## Lu<sub>3</sub>InTe<sub>5</sub> (space group P2<sub>1</sub>/m)
r2SCAN+rVV10 results
crystal density: 7.25 g/cc

## PdPtGe (space group Pnma)
DFT (r2SCAN) results
crystal density: 12.54 g/cc
energy of cohesion: 5.00 eV atom⁻¹
DOS at the Fermi level: 0.296 per eV per atom

## Ba<sub>2</sub>Cu<sub>3</sub>Si(20-21) (space group P6/mmm)
DFT (r2SCAN) results
WF: 2.8 eV

## TiRe<sub>4</sub>OsN<sub>2</sub>(0001) (space group R-3m)
DFT (r2SCAN) results
E<sub>surf</sub>: 2.3 J m⁻²

## magnesium metal (Mg) (space group P6<sub>3</sub>/mmc), (0001) surface plane
DFT (r2SCAN) results
WF: 3.5 eV
experiment: Mg (hcp, P63/mmc): work function 3.84 eV ((0001) face)

## CsCaP (space group P4/nmm)
r2SCAN+rVV10 results
enthalpy of formation: -1.0 eV atom⁻¹

## Be-based ZIF with H at ring position 2 and Br at ring positions 4 and 5
Our DFT code (PBE-D3) results
n: 1.579
maximum diameter of a sphere that can be included: 7.39 angstrom

## 2H-molybdenum disulphide
r2SCAN+rVV10 results
net magnetization: 0.0 μB/atom

## V2GdK2RbO8 (space group P-3m1)
DFT (r2SCAN) results
remark: the magnetic order is undecided
site magnetic moment (max.): 6.85 Bohr magnetons
volume magnetization μ<sub>0M</sub>: 0.34 T
min(E<sub>non</sub>-FM) − E<sub>FM</sub>: 0.0 meV per magnetic atom

## ordered Sr<sub>0.5</sub>Ca<sub>0.5</sub>O (space group R-3m)
DFT (r2SCAN) results
enthalpy of formation: -3.1 eV atom⁻¹

## CsLiWO4 (space group F-43m)
rev-vdW-DF2 results
enthalpy of formation: -2.4 eV atom⁻¹

## LaEuN2 (space group R-3m)
DFT (r2SCAN) results
elongation of the equilibrium crystal habit: 1
flatness of the equilibrium crystal shape: 1
percentage of total facet area from the dominant form in the equilibrium morphology: 100 %
Wulff-shape surface energy Σγ_hkl A<sub>hkl</sub>/ΣA_hkl: 0.64 J m⁻²
formation energy E<sub>f</sub> of 5 nm NPs: -1.172 eV atom⁻¹
equilibrium morphology sphericity: 0.81

## Ba<sub>2</sub>(BH<sub>4</sub>)P (space group P6<sub>3</sub>mc)
DFT (r2SCAN) results
enthalpy of formation: -0.8 eV atom⁻¹

## Sc2ZrNi2 (space group R-3), interstitial H
DFT (r2SCAN) results
E<sub>bind</sub> (single H interstitial): 1.05 eV
volume change on inserting one H atom: 0.2 Å^3
ΔM<sub>tot</sub> of the cell on adding one H atom: 0.00 Bohr magnetons

## GaAs (dopant: Zn, doping density: 10^20.55/cm³, growth: 800 °C at anion share 0.7)
Our DFT code (r2SCAN) results
remark: in holes, at the solubility limit
common logarithm of the doping limit per cubic centimetre: 20.67

## Cs2YbI4 (space group I4/mmm), (001) surface
r2SCAN+rVV10 results
E<sub>surf</sub>: 0.1 J m⁻²

## TlAs<sub>2</sub>O<sub>6</sub> (space group P-31m)
hybrid DFT (HSE06) results
calculated lowest direct bandgap: 2.58 eV

## BaGaSnH (space group P3m1)
r2SCAN+rVV10 results
cell volume per atom: 24 Å3/atom

## CaHoAl<sub>6</sub> (space group P-6m2)
DFT (r2SCAN) results
crystal density: 3.83 g/cc
E<sub>hull</sub> (compound itself excluded from the hull): 35 meV/atom
DOS at the Fermi level: 0.39 per eV per atom

## LiCu2I3 (space group P3m1), interstitial H
the study of a defect (r2SCAN+rVV10, against HSE06's band edges) results
E<sub>f</sub>(defect) at E<sub>F</sub> = (E<sub>V</sub> + E<sub>C</sub>)/2 for the most favorable chemical potentials: 1.21 eV

## H2N–Si–O–Si–Cl dimers
r2SCAN ΔSCF with a full core hole results
O 1s BE shift: -0.87 eV
Si 2p chemical shift for the left atom: 1.18 eV
Si 2p CLS (right atom): 1.75 eV

## Ti<sub>2</sub>MoSn (space group P4/mmm)
DFT (r2SCAN) results
crystal density: 7.47 g/cc
E<sub>hull</sub> (compound itself excluded from the hull): 36 meV/atom
energy of cohesion: 4.90 eV atom⁻¹
DOS at the Fermi level: 0.56 per eV per atom

## Be-based ZIF with F at ring position 2 and Cl at ring positions 4 and 5
r2SCAN-D4 results
maximum diameter of a sphere that can be included: 7.37 angstrom

## Hg<sub>2</sub>ScTaO<sub>6</sub> (space group R-3)
r2SCAN+rVV10 results
crystal density: 9.68 g/cc
E<sub>hull</sub> (compound itself excluded from the hull): 52 meV/atom
energy of cohesion: 5.36 eV atom⁻¹

## MgRh<sub>2</sub>Ir<sub>2</sub>Be<sub>2</sub>(001) (space group I4/mmm)
PET-MAD, on a structure that it relaxed and DFT didn't results
E<sub>ads</sub>(N) (MLIP relaxation and energy): -1.33 eV
E<sub>ads</sub>(O) (MLIP relaxation and energy): -2.25 eV
adsorption energy of N relative to that of O from a machine-learned potential (structures relaxed with the same potential): 0.92 eV

## silicon containing 10^16.2 gallium atoms per cm³ and grown at 450 °C
HSE (25% exact exchange in Si, 33% in Ge) defect energies with mass action results
log10 of the hole concentration in cm⁻³: 16.19

## CsAuF6 (space group R-3m)
DFT (r2SCAN) results
net magnetization: 0.0 μB/atom

## 900 °C-grown Ge_(1−x)Si_x:Ga (x = 25%, Ga concentration 10^19.45 cm⁻³)
VASP (PBEsol with hybrid band edges) results
remark: in holes, at the solubility limit
common logarithm of the doping limit per cubic centimetre: 20.50

## RbBa<sub>2</sub>TaO<sub>5</sub> (space group I4/mcm)
DFT (r2SCAN) results
crystal density: 6.00 g/cc
energy of cohesion: 5.83 eV atom⁻¹

## 0.5% tensile-strained H/Si<sub>1</sub>Ge<sub>1</sub>Si<sub>1</sub>/H film with an electron doping level of 4×10¹² cm⁻²
DFT (r2SCAN) results
Stark shift of the band gap: -19 meV
gate voltage: 1.44 V
capacitance equivalent thickness: 1.84 nm

## Y2MgGa2 (space group P4/mbm), (100) surface
DFT (r2SCAN) results
WF: 3.7 eV

## H<sub>3</sub>CO–Si–O–Si(NH)–H surface dimer
Quantum ESPRESSO (PBE, equivalent core) results
O 1s BE shift: 0.28 eV
Si 2p CLS (right atom): 1.43 eV